First-principles data

C$_{24}$H$_{36}$CoN$_2$O$_8$ in P1, #1 by r2SCAN+rVV10 → volume per atom 8.6 Å³/atom
AgY$_2$LiS$_4$ in P2/m, #10 by r²SCAN → volume per atom 21.1 Å³/atom
Ho$_3$Li$_4$SbSe$_8$ in R$\bar{3}$m, #166 by r²SCAN → volume per atom 23.0 Å³/atom
Ir$_2$TaTiY in I$\bar{4}$m2, #119 by r²SCAN → volume per atom 19.8 Å³/atom
Al$_{16}$Pt$_9$Ba$_2$ in Immm, #71 by r²SCAN → volume per atom 17.5 Å³/atom
CoTi$_2$Si$_2$ in C2/m, #12 by r²SCAN → volume per atom 13.8 Å³/atom
Ru$_2$ErSi$_2$ in I4/mmm, #139 by r²SCAN → volume per atom 16.3 Å³/atom [expt.: volume 15.91 Å³/atom (diffraction)]
silicon(IV) oxide in I$\bar{4}$3m, #217 by r²SCAN → volume per atom 18.8 Å³/atom [expt.: SiO2 (P3221): volume 12.58 Å³/atom (298 K, diffraction)]
Al$_2$CrTa$_3$C in Fd$\bar{3}$m, #227 by r²SCAN → volume per atom 14.2 Å³/atom
ordered PtGa$_{0.25}$Al$_{0.75}$ in R3, #146 by r²SCAN → volume per atom 14.6 Å³/atom
CaHfP$_2$O$_8$ in Pnma, #62 by r²SCAN → volume per atom 12.6 Å³/atom
GaIn$_2$Pt$_2$PdZr$_3$ in Amm2, #38 by r²SCAN → volume per atom 18.8 Å³/atom
ZnCo$_3$V$_2$ in P4/mmm, #123 by r²SCAN → volume per atom 11.8 Å³/atom
Ni2PdAl2 in P4/mbm by r²SCAN → volume per atom 12.6 Å³/atom
CrGaMn$_2$O$_6$ in P1, #1 by r2SCAN+U → volume per atom 10.0 Å³/atom
PuLiCsBr$_6$ in P$\bar{3}$1c, #163 by r2SCAN+rVV10 → volume per atom 38.7 Å³/atom